Calculated properties

purple plague (AuAl2), -2% biaxial strain in the (111) plane / DFT (LDA) / volume 17 Å³ per atom [experiment: unstrained AuAl2 (Fm-3m): volume 18.00 Å³/atom (diffraction)]
Y8Te3 (space group C2/m), +1% biaxial strain in the (100) plane / DFT (PBEsol) / volume 29 Å³ per atom
monoclinic Pt3Si / DFT (PBEsol) / volume 15 Å³ per atom
CdO (space group Pm-3m) / PET-OMAD-S (machine-learned potential) / volume 12 Å³ per atom [experiment: CdO (Fm-3m): volume 12.95 Å³/atom (diffraction)]